In experiments on BP (F-43m), the formation enthalpy is -115 kJ/mol (give or take 0.024, from β-rhombohedral boron and white phosphorus, at 298 K, by fluorine combustion calorimetry). At the LDA level, boron phosphide [P63/mmc] shows a formation energy of 0.01 eV/atom. According to r2SCAN, Ca3Hf3Ge2C2 [P-4m2] has a formation energy of -0.35 eV/atom. At the r2SCAN+rVV10 level, GeZnO2 [Pmma] (remark: doubtful: it includes the strain energy of another functional's geometry) shows a formation energy of -1.09 eV/atom. According to PBEsol, PbMgSSe [Pmm2] has a formation energy of -0.75 eV/atom. According to SevenNet-l3i5 (machine-learned potential), WSnS3Se [P3m1] (remark: doubtful: it includes the strain energy of another functional's geometry) has a formation energy of -0.33 eV/atom. According to PET-OMat-S (machine-learned potential), MgCo4S6 [R-3] has a formation energy of -0.46 eV/atom. At the PBE level, Cr6Co16Si7 [I4/mmm] shows a formation energy of -0.24 eV/atom. According to PBEsol, Na2SnCAsO7 [P21/m] has a formation energy of -1.57 eV/atom. According to r2SCAN, Ga4Al2P3As3 [P3m1] has a formation energy of -0.54 eV/atom. According to PBEsol, TaVS5 [Pmm2] (remark: doubtful: it relaxed to a cell whose proportions differ from the given one's by over 8%) has a formation energy of -0.57 eV/atom. Measurements on KCNS (Pbcm) find a formation enthalpy of -200.2 kJ/mol (298 K). According to WC, KCNS [Pbcm] (remark: doubtful: it includes the strain energy of another functional's geometry) has a formation energy of -0.41 eV/atom. According to r2SCAN, Ni2Al [P-3m1] has a formation energy of -0.49 eV/atom. At the PBEsol level, TiSiC2 [P3m1] shows a formation energy of -0.14 eV/atom. At the PBE+D3(BJ) level, Au5HCl4 [I4/mmm] shows a formation energy of 0.04 eV/atom. According to PBEsol, IrWO5 [Amm2] has a formation energy of -1.44 eV/atom. According to r2SCAN+rVV10, Ga3In2P5 [R3m] (remark: doubtful: it includes the strain energy of another functional's geometry) has a formation energy of -0.40 eV/atom. At the PBEsol level, PtCoNi2Si4 [Pm] shows a formation energy of -0.65 eV/atom. According to MACE-MPA-0 (machine-learned potential), ScIn2Al3N6 [P3m1] has a formation energy of -0.87 eV/atom. According to PBEsol, Cd2ZnTe3 [Cm] (Cm order) has a formation energy of -0.38 eV/atom. Experimentally, HfTiO4 (orthorhombic alpha-PbO2 type, disordered, Pbcn) has a formation enthalpy of -2034 kJ/mol (powder, 298 K, oxide-melt solution calorimetry with tabulated oxide enthalpies). At the PBEsol level, HfTiO4 [Pmn21] shows a formation energy of -3.28 eV/atom. At the PBE level, Li2AgF3 [C2/m] shows a formation energy of -2.22 eV/atom. According to r2SCAN, Ti2Zr2MoC5 [R3m] (remark: doubtful: it includes the strain energy of another functional's geometry) has a formation energy of -0.81 eV/atom. At the PBEsol level, NbRuN2Br2 [P-6m2] shows a formation energy of 0.02 eV/atom. According to PBEsol, TiPbCSn [P3m1] has a formation energy of 0.74 eV/atom. At the PBE level, CsRbAgInCl6 [F-43m] (remark: doubtful: it includes the strain energy of another functional's geometry) shows a formation energy of -1.40 eV/atom. According to PBEsol, Sr4Te3Se [Pm-3m] has a formation energy of -1.79 eV/atom. At the r2SCAN+D3(BJ) level, W4S3Se5 [Cm] (ordered Cm structure with 45% unlike-atom pairs) shows a formation energy of -0.75 eV/atom. According to MACE-MPA-0 (machine-learned potential), SiGe [P3m1] has a formation energy of 0.02 eV/atom. According to r2SCAN, TaWCrC [P-3m1] (remark: doubtful: it includes the strain energy of another functional's geometry) has a formation energy of 0.14 eV/atom. According to optB88-vdW, Nb5As6 [P63/mcm] (remark: doubtful: it includes the strain energy of another functional's geometry) has a formation energy of -0.33 eV/atom. According to SevenNet-0 (machine-learned potential), BiTaO4 [I41/a] has a formation energy of -2.24 eV/atom. According to MACE-MPA-0 (machine-learned potential), TiWAl2Ni2 [Imm2] has a formation energy of -0.40 eV/atom.